First-principles data

formula, space group, case, method, remark, result, expt.
AlAs, -, at 3 GPa, DFT-PBEsol, -, volume 22 Å³ per atom, AlAs (F-43m) at ambient pressure: volume = 22.67 Å³/atom (diffraction)
Ta3Ge4Si2, C222, +1% uniaxial strain along [001], DFT-PBEsol, -, "density of states within about 0.2 eV of the Fermi level 0.393 states/eV per atom; energy relative to the unstrained cell 1.882 meV/atom; uniaxial stress, positive in tension 4.051 GPa", -
Sc3InAlN5, I4mm, +1% biaxial strain in the (110) plane, DFT-PBEsol, doubtful: the gap is so narrow that the bands may be inverted, hole mass (harmonic mean over directions) 0.339 m_e, -
wurtzite CdS, P63mc, -, DFT-PBE, doubtful, static dielectric constant 10, "static permittivity = 8.7 (wurtzite, 298 K, clamped)"